Calculations on TaSSe (space group P6₃mc) with PBE+D3(BJ) yield a mean atomic volume of 19.7 Å^3/atom.
Calculations on SiO2 (space group P6222) with GGA-PBE yield a mean atomic volume of 14.0 Å^3/atom. Experimentally, SiO2 (P6222) has a volume of 13.23 Å³/atom (diffraction).
Calculations on δ-Al₃Ni₂ (space group P3̄m1) with EAM (force field) yield a mean atomic volume of 15.7 Å^3/atom.
With rev-vdW-DF2, we obtain for 1T-TiSe₂ a mean atomic volume of 21.4 Å^3/atom. In experiments on it, the volume is 21.60 Å³/atom (diffraction).
With GGA-PBEsol, we obtain for C40 NbSi₂ a mean atomic volume of 14.4 Å^3/atom. Experimentally, NbSi2 (P6422) has a volume of 14.60 Å³/atom (diffraction).
Calculations on ordered In₀.₅Al₀.₅P₀.₅Sb₀.₅ (space group R3m) with PET-OMAD-S (machine-learned potential) yield a mean atomic volume of 26.8 Å^3/atom.
With DFT-LDA, we obtain for ordered Sn₀.₂₅Ge₀.₇₅I₂ (space group R3̄m) a mean atomic volume of 35.1 Å^3/atom.
Calculations on ordered Sc₀.₅In₀.₅N (space group P4/mmm) with GGA-PBE yield a mean atomic volume of 12.3 Å^3/atom.
Calculations on CaLiAs (space group P6̄2m) with PET-OMat-S (machine-learned potential) yield a mean atomic volume of 21.1 Å^3/atom.
Calculations on ordered Zr₀.₅Ti₀.₅O₂ (space group Pmn2₁) with rigid-ion Morse (force field) yield a mean atomic volume of 19.3 Å^3/atom.
With GGA-PBEsol, we obtain for HfNi3 (space group R-3m) a mean atomic volume of 12.4 Å^3/atom.
With r²SCAN, we obtain for Cs₂ZrF₆ (space group P3̄m1) a mean atomic volume of 19.5 Å^3/atom. In the lab, Cs2ZrF6 (P-3m1) shows a volume of 19.81 Å³/atom (diffraction).